Calculated properties

When the GaCu<sub>3</sub>Te<sub>4</sub>(100) surface (space group I-42m) is calculated with r²SCAN+rVV10, the γ<sub>surf</sub> is 0.6 J m⁻².

When the MnPrCsTe<sub>3</sub>(130) surface (space group Cmcm) is calculated with r²SCAN+rVV10, the γ<sub>surf</sub> is 0.4 J m⁻².

When ordered CaZr<sub>0.5</sub>Ti<sub>0.5</sub>SiO<sub>5</sub> (space group P-1) is calculated with r²SCAN, the κ<sub>lat</sub> along the a axis at 300 K from the phonon Boltzmann equation in r2SCAN is 3.25 W/(m·K), the phonon thermal conductivity along b at 300 K from r²SCAN Boltzmann transport calculations is 3.63 W/(m·K), the lattice thermal conductivity κ<sub>L</sub> in the c direction at 300 K from the phonon BTE with the r2SCAN functional is 2.90 W/(m·K), the phonon mean-free-path at a normalised accumulated thermal conductivity of 0.5 at 300 K (Peierls–Boltzmann equation, r²SCAN) is 6.7 nm, the r2SCAN-BTE orientationally averaged lattice thermal conductivity at 300 K in the isotopically pure limit is 3.30 W/(m·K) and the τ<sub>4ph</sub>⁻¹/τ<sub>tot</sub>⁻¹ for heat-carrying modes (r2SCAN-BTE, T = 300 K) is 13.0 %.

We ran r²SCAN+rVV10 on Hf<sub>2</sub>Te<sub>3</sub> (space group P6<sub>3</sub>/mmc) and found that its volume per atom is 29 Å3/atom.

We ran r²SCAN on BaS3 (space group P-421m) and found that its total magnetic moment per atom is 0.0 μB/atom.

When CdRbGeAs<sub>2</sub> (space group P-1) is calculated with r²SCAN+rVV10, the volume per atom is 27 Å3/atom. Measurements on it find a volume of 27.30 Å³/atom (173 K, diffraction).

We ran a fit to the RPA's screening (on r²SCAN's bands) on CuInTe2 (space group I-42d) and found that its range-separation parameter is 1.15 Å⁻¹.

We ran r²SCAN, at 300 K with vibrations on yttrium dodecaboride (space group Fm-3m) and found that its r2SCAN volume at 300 K including vibrational effects is 8.19 Å3/atom. Experimentally, it has a volume of 8.11 Å³/atom (diffraction).

We ran r²SCAN+rVV10 on the silver zinc tin sulfide(001) surface (space group I-42m) and found that its γ<sub>surf</sub> is 0.5 J m⁻².

We ran HSE06 on SnTi<sub>3</sub>O<sub>8</sub> (space group Cmmm) and found that its volume per atom is 11 Å3/atom.

We ran HSE06 on niobium oxide arsenate (space group C2/c) and found that its computed bandgap is 4.0 eV.

We ran isotropic Eliashberg theory in r²SCAN on NiZr<sub>4</sub>P (space group P4/mcc) and found that its r2SCAN-based isotropic Migdal–Eliashberg critical temperature corrected for spin-orbit interaction where applicable is 2.4 K.

When Pt<sub>2</sub>MnSe<sub>6</sub> (space group C2/m) is calculated with r²SCAN, the volume per atom is 21 Å3/atom.

We ran r²SCAN on Ti<sub>5</sub>As<sub>3</sub> (space group Pnma) and found that its bulk modulus B is 144 GPa.

When rock salt yttrium antimonide (space group Fm-3m) is calculated with Ziman's formula (on r²SCAN's electron-phonon coupling, with PBEsol's spin-orbit correction), the r2SCAN phonon-limited temperature coefficient of resistivity α at 300 K with any correction for spin-orbit coupling is 0.359 % per K.

We ran r²SCAN on InCd<sub>2</sub>Pd (space group P6<sub>3</sub>/mmc) and found that its volume per atom is 20 Å3/atom.

We ran r²SCAN+rVV10 on Be<sub>2</sub>CdSe<sub>3</sub> (space group Fdd2) and found that its formation enthalpy is -0.8 eV atom⁻¹.

We ran r²SCAN+U on the (100) surface of MgMnSiO4 (space group Pnma) and found that its ionisation energy is 4.6 eV.

When Hg2ZnSe2S (space group Cmc21) is calculated with r²SCAN+rVV10, the r2SCAN-BTE phonon thermal conductivity at 300 K, maximised over all directions is 0.59 W/(m·K).

When Y<sub>2</sub>SCl<sub>2</sub> (space group R-3m) is calculated with r²SCAN+D4, the total magnetic moment per atom is 0.0 μB/atom.

We ran derived from AMSET without the carriers' screening of phonons (r²SCAN's bands fitted to HSE06's, with spin-orbit coupling), and from the phonons' Boltzmann equation (r²SCAN) on ruthenium diselenide (space group Pa-3) and found that its p-type zT_max at 600 K with κ<sub>lat</sub> extrapolated from 300 K is 0.382.

We ran r²SCAN on the Ga<sub>2</sub>TeSe<sub>2</sub>(110) surface (space group I4<sub>1</sub>md) and found that its ionisation energy is 5.6 eV.

When cubic BaF2 (space group Fm-3m) is calculated with HSE06, the computed direct band gap is 8.87 eV and the computed fundamental gap including spin–orbit effects is 8.74 eV. When it is measured, the smallest direct gap is 11.0 eV (fluorite, single crystal, Γ15-Γ1 interband transition, above exciton peak, reflection spectra) and the band gap is 10.5 eV.

When Bi<sub>3</sub>TeS<sub>2</sub> (space group P-3m1) is calculated with r²SCAN+rVV10, the volume per atom is 30 Å3/atom.